Calculated properties

We ran PET-OMat-S (machine-learned potential) on Al₃InP₄ [Pm-3m, #221] and found that its volume is 17.6 Å³ per atom.

When Ba₂TaIrO₆ [P4/mmm, #123] (+4.5% biaxial strain in the (001) plane) is calculated with DFT-LDA, the volume is 13.9 Å³ per atom.

When K₃Sb (potassium antimonide) [Fm-3m, #225] (at 2 GPa) is calculated with PBE+D3, the volume is 33.6 Å³ per atom. In experiments on K3Sb (P63/mmc) at ambient pressure, the volume is 42.02 Å³/atom (diffraction).

We ran PET-OMAD-S (machine-learned potential) on ScTaC₂ [R-3m, #166] (+1.6% biaxial strain in the (0001) plane) and found that its volume is 11.7 Å³ per atom.